Computed values

* ordered Sn<sub>0.25</sub>Si<sub>0.75</sub> (R3m), (11-20) slab, 8.1 Å film, hydrogen-capped: WC electron affinity 3.50 eV
* rhombohedral MoS<sub>2</sub>, 2D sheet, 1 layer: r2SCAN+rVV10 electron affinity 4.23 eV [experimental value: MoS2 (P63/mmc): electron affinity 4 eV]
* ThSiO<sub>4</sub>, (110)-oriented film, about 13 Å thick: DFT-LDA electron affinity 3.15 eV
* CaAl2Si2-type BaCd<sub>2</sub>As<sub>2</sub>, (10-11) slab, 10.4 Å film: DFT (PBEsol) electron affinity 4.06 eV
* ottemannite Sn<sub>2</sub>S<sub>3</sub>, (010) slab, 5.7 Å film: DFT (PBEsol) electron affinity 4.33 eV [experimental value: Sn2S3 (Pnma): electron affinity 3.56 eV (single crystal, 300 K, XPS and IPES)]
* HfSe<sub>2</sub>, 2D sheet, under -0.8% of biaxial strain in its plane: DFT (PBEsol) electron affinity 5.06 eV
* GaP, (110) slab, 3.9 Å film: DFT (PBE) electron affinity 3.70 eV [experimental value: electron affinity 3.45 eV (single crystal, (110) face, cleaved surface, approximate preliminary value, photoemission)]
* PbSnSTe (R3m), (11-20) slab, 4.3 Å film: WC electron affinity 3.39 eV
* ordered Cd<sub>0.5</sub>Zn<sub>0.5</sub>O (R3m), (11-20) slab, 10.0 Å film: PBE+D3 electron affinity 4.85 eV
* P-AuBr, 2D sheet, 1 layer: PBE0@PBE electron affinity 2.58 eV
* zinc-blende Si<sub>0.5</sub>Ge<sub>0.5</sub>, (110) slab, 7.9 Å film, hydrogen-capped: DFT (PBEsol) electron affinity 3.39 eV
* AlN (Fm-3m), (110) slab, 21.5 Å film: hybrid DFT (HSE06) electron affinity 2.95 eV [experimental value: AlN (phase not stated): electron affinity 1.9 eV (clean surface, approximate)]
* beta-GaS (P6<sub>3</sub>/mmc), 2D sheet, 1 layer: PBE+D3(BJ) electron affinity 3.73 eV
* ordered Hg<sub>0.5</sub>Zn<sub>0.5</sub>Se (P6<sub>3</sub>mc), (10-10) slab, 3.6 Å film: hybrid DFT (HSE06) electron affinity 3.98 eV
* ordered Sb<sub>2</sub>S<sub>0.5</sub>SeTe<sub>1.5</sub>, neutral v<sub>Se</sub> defect (3-fold site) in a sheet, 20-atom cell: PBE+D3(BJ) (remark: doubtful) electron affinity 4.12 eV
* ordered Ga<sub>0.2</sub>Al<sub>0.8</sub>Sb (Imm2), (100) slab, 8.7 Å film: hybrid DFT (HSE06) electron affinity 3.88 eV
* GeSSe, sheet, under -1% of biaxial strain in its plane: hybrid DFT (HSE06) (remark: doubtful) electron affinity 5.58 eV
* ordered Sn<sub>0.5</sub>Ge<sub>0.5</sub>Se<sub>0.75</sub>Te<sub>0.25</sub> (Pm), 2D sheet, 2 layers: rev-vdW-DF2 (remark: doubtful) electron affinity 3.97 eV
* ordered InSbSe<sub>0.5</sub>Te<sub>2.5</sub> (Cm), (010) slab, 4.3 Å film: DFT (PBE) electron affinity 3.67 eV
* anatase-type ZrO<sub>2</sub>, (001) slab, 8.1 Å film: DFT-LDA electron affinity 3.22 eV [experimental value: ZrO2 (phase not stated): electron affinity 2.4 eV]
* ordered MoS<sub>1.5</sub>Se<sub>0.5</sub> (Pm), 2D sheet, 1 layer: rVV10 (remark: doubtful) electron affinity 4.57 eV
* quartz (SiO<sub>2</sub>) (P3<sub>2</sub>21), (0001) slab, 7.3 Å film: HSE06@PBE electron affinity 4.17 eV [experimental value: SiO2 (amorphous): electron affinity 0.9 eV (300 K, approximate)]
* WS<sub>2</sub> (P6<sub>3</sub>/mmc), 2D sheet, 1 layer: r2SCAN+rVV10 electron affinity 3.84 eV [experimental value: WS2 (R3m): electron affinity 3.62 eV (film, 1 layer, inverse photoemission with UPS)]
* ordered In<sub>0.5</sub>Ga<sub>0.5</sub>Se (R3m), 2D sheet, 1 layer: revTPSS (remark: doubtful) electron affinity 4.18 eV